{"formula": "collapsed tetragonal Fe2CaAs2", "xc": "PET-OMat-S (machine-learned potential)", "volume [Å3/atom]": 17}
{"formula": "A15 GaV3", "case": "biaxially strained by +2% in the (001) plane, cell otherwise fixed", "xc": "GGA-PBE", "remark": "doubtful", "ΔE vs. the undeformed cell [meV/atom]": 11.61}
{"formula": "6H-SiC", "case": "relaxed from P63mc polymorph 1", "xc": "MACE-MPA-0 (machine-learned potential)", "E_form [eV atom⁻¹]": -0.3, "measured": "formation enthalpy = -65.2 kJ/mol (6H, 298 K)"}
{"formula": "GaBN2", "sg": "Pmm2", "case": "on the lattice of AlBN2", "xc": "r²SCAN", "conduction-band effective mass [mₑ]": 0.50}
{"formula": "ordered CoAgIn1.5Al1.5", "sg": "Pm", "case": "(001) in-plane biaxial strain of -1.5%", "xc": "GGA-PBEsol", "average in-plane stress (tensile positive) [GPa]": -2.217}
{"formula": "PdMnSbBi", "sg": "P3m1", "case": "+1.5% biaxial strain in the (0001) plane", "xc": "GGA-PBE", "near-Fermi-level density of states (DOS, window half-width ≈ 0.4 eV) [states/eV per atom]": 0.567, "maximum spin magnetic moment on a single atom [Bohr magnetons]": 3.994}
{"formula": "TaCa2O4", "sg": "Cmce", "xc": "GGA-PBEsol", "volume [Å3/atom]": 13}
{"formula": "CdZn3Se4", "sg": "Pmm2", "case": "+3.6% biaxial strain in the (100) plane, other dimensions held", "xc": "Stillinger-Weber (force field)", "ΔE vs. the undeformed cell [meV/atom]": 28.27, "average in-plane stress (tensile positive) [GPa]": 5.018}
{"formula": "rock-salt LaSb", "sg": "Fm-3m", "case": "+2% biaxial strain in the (001) plane, other dimensions held", "xc": "GGA-PBE", "ΔE vs. the undeformed cell [meV/atom]": 11.29, "average in-plane stress (tensile positive) [GPa]": 2.475}
{"formula": "NbN", "sg": "Fm-3m", "xc": "GGA-PBE", "volume [Å3/atom]": 11, "measured": "volume = 10.47 Å³/atom (diffraction)"}
{"formula": "TiO2(B)", "sg": "C2/m", "xc": "LDA", "remark": "doubtful", "hole effective mass (harmonic mean over directions) [mₑ]": 3.750, "measured": "TiO2 (anatase, I41/amd): hole mass = 0.8 m_e (298 K)"}
{"formula": "SbGaPAs", "sg": "R3m", "xc": "PET-OMAD-S (machine-learned potential)", "E_form [eV atom⁻¹]": 0.0}
{"formula": "ordered ZnS0.5Se0.5", "sg": "P3m1", "xc": "LDA+SOC", "calculated band gap [eV]": 1.0}
{"formula": "Hg4SeTe3", "sg": "R3m", "xc": "PET-MAD-S 1.6+D3(BJ) (machine-learned potential)", "bulk modulus [GPa]": 42}
{"formula": "Cr2GaCuSe6", "sg": "R3", "case": "[0001] axis strained uniaxially by -0.5%", "xc": "LDA", "near-Fermi-level density of states (DOS, window half-width ≈ 0.2 eV) [states/eV per atom]": 0.359, "spin polarization near the Fermi level [%]": 47.26, "maximum spin magnetic moment on a single atom [Bohr magnetons]": 2.300}
{"formula": "InCsO2", "sg": "P63/mmc", "case": "at 16 GPa", "xc": "GGA-PBE", "volume [Å3/atom]": 15}
{"formula": "Co3SrO4", "sg": "Pm-3m", "xc": "r2SCAN+rVV10", "maximum spin magnetic moment on a single atom [Bohr magnetons]": 2.627}
{"formula": "ordered W0.5Mo0.5O3", "case": "nanosheet", "xc": "HSE06", "remark": "doubtful", "electron affinity χ [eV]": 8.3}
{"formula": "monoclinic ZrO2", "sg": "P21/c", "xc": "GGA-PBE", "remark": "doubtful: it includes the strain energy of another functional's geometry", "energy difference ΔE with respect to the fluorite structure [meV/atom]": -70.87}
{"formula": "CdMnSSe", "sg": "Cm", "xc": "SCAN", "net spin moment [μB/atom]": 1.2}
{"formula": "3R-MoTe2", "sg": "R3m", "xc": "rev-vdW-DF2", "lowest optical-branch frequency at the BZ center (negative for an imaginary mode) [cm⁻¹]": 116.5}
{"formula": "ordered Mg0.5Zn0.5O", "sg": "P4/mmm", "xc": "GGA-PBEsol", "relative energy vs. R-3m ordering [meV/atom]": -4.249}
{"formula": "alpha-PbF2", "sg": "Pnma", "xc": "r²SCAN", "conduction-band effective mass [mₑ]": 0.85}
{"formula": "LaH2F", "sg": "P6/mmm", "xc": "WC", "remark": "doubtful", "conduction-band effective mass [mₑ]": 0.48}
{"formula": "Ni2GdB2C", "sg": "I4/mmm", "xc": "rSCAN", "net spin moment [μB/atom]": 1.2, "measured": "saturation moment per atom = 1.2 μB (single crystal, in a saturating field, 1.5 K, extraction magnetometry)"}
{"formula": "FePtPdNi", "sg": "Pmmm", "case": "+2.4% biaxial strain in the (010) plane, other dimensions held", "xc": "GGA-PBE", "mean NN distance [Å]": 2.687, "shortest Pt–neighbor distance in the first coordination shell [Å]": 2.687, "longest Pt–neighbour distance in the first coordination sphere [Å]": 2.761}
{"formula": "Zr2TiNiSi4", "sg": "Pm", "case": "-3% uniaxial strain along [010], other dimensions held", "xc": "r²SCAN", "calculated band gap [eV]": 0.0}
{"formula": "HfAl4C4", "sg": "P-3m1", "case": "using the Al4TiC4 cell parameters", "xc": "RPBE", "near-Fermi-level density of states (DOS, window half-width ≈ 0.4 eV) [states/eV per atom]": 0.112}
{"formula": "CuNa3O3", "sg": "P42/mnm", "xc": "GGA-PBEsol", "E_form [eV atom⁻¹]": -1.2}
{"formula": "RuWTi2O8", "sg": "Cm", "case": "on the lattice of HfWTi2O8", "xc": "LDA", "near-Fermi-level density of states (DOS, window half-width ≈ 0.4 eV) [states/eV per atom]": 0.248}
{"formula": "cubic TiCaO3", "sg": "Pm-3m", "xc": "vdW-DF-cx", "volume [Å3/atom]": 11, "measured": "TiCaO3 (Pnma): volume = 11.18 Å³/atom (diffraction)"}
{"formula": "karrooite (Ti2MgO5)", "sg": "Cmcm", "xc": "GFN1-xTB (tight binding)", "hole effective mass (harmonic mean over directions) [mₑ]": 0.765}